CsLuSe2 (space group P-3m1, No. 164) | vdW-DF2 | mean atomic volume: 34.1 Å³/atom
LaNiCuGa (space group R3m, No. 160) | vdW-DF-cx | mean atomic volume: 18.4 Å³/atom
TaFeIr2 (space group I-4m2) | r²SCAN (remark: not the ground state) | mean atomic volume: 14.6 Å³/atom
HfPtAg2 (space group I4/mmm, No. 139) | r²SCAN | mean atomic volume: 17.3 Å³/atom
PbSn3Se4 (space group Cmmm, No. 65) | optB88-vdW | mean atomic volume: 28.2 Å³/atom
CuAgAl2O4 (space group I-4, No. 82) | MACE-MPA-0 (machine-learned potential) | mean atomic volume: 12.3 Å³/atom
InAlTe3 (space group C2/m) | PET-MAD-S 1.6+D3(BJ) (machine-learned potential) | mean atomic volume: 32.8 Å³/atom
Ti4GaSn (space group P-6m2, No. 187), biaxially strained by -3% in the (11-20) plane | r²SCAN | mean atomic volume: 16.4 Å³/atom
V2CP2 (space group C2/m) | r²SCAN+D3(BJ) | mean atomic volume: 11.3 Å³/atom
ordered Sc0.25In0.25Al0.5N (space group P2/m, No. 10), biaxially strained by +2% in the (001) plane | r²SCAN | mean atomic volume: 10.5 Å³/atom
Ta2V4C3N3 (space group P3m1, No. 156) | PBEsol | mean atomic volume: 9.3 Å³/atom
IBr3 (space group P-1, No. 2), pressurized to 2 GPa | r²SCAN+D3(BJ)-ATM | mean atomic volume: 31.1 Å³/atom
Pt3Cu5 (space group R-3m, No. 166) | EAM (force field) | mean atomic volume: 12.3 Å³/atom
C15 Laves phase BaPd2 (space group Fd-3m) | r²SCAN | mean atomic volume: 21.4 Å³/atom
Ti3Ta3Si4 (space group Amm2, No. 38) | r²SCAN | mean atomic volume: 15.3 Å³/atom
ordered In0.5Ga0.5S (space group P2_1/m, No. 11) | LDA | mean atomic volume: 25.3 Å³/atom
γ-TiCu (space group P4/nmm), -2.4% biaxial strain in the (100) plane | GAM | mean atomic volume: 14.5 Å³/atom [expt.: unstrained TiCu (P4/nmm): volume 14.22 Å³/atom (diffraction)]
TiNb2 (space group Cmmm, No. 65) | MS1 | mean atomic volume: 17.6 Å³/atom
Cd3HgZn2Te6 (space group Cm, No. 8) | optPBE-vdW | mean atomic volume: 34.4 Å³/atom
Sr2YScNi4Zn2 (space group C222, No. 21) | HSE06 | mean atomic volume: 20.2 Å³/atom
ZnHfN2 (space group P3m1, No. 156) | HISS | mean atomic volume: 12.0 Å³/atom
NbMoSi (space group P-62m, No. 189) | r²SCAN | mean atomic volume: 15.4 Å³/atom
CdSc4C2S (space group P-6m2, No. 187) | PET-OMat-S (machine-learned potential) | mean atomic volume: 17.2 Å³/atom
TaW2B6 (space group R-3m) | PBEsol | mean atomic volume: 8.8 Å³/atom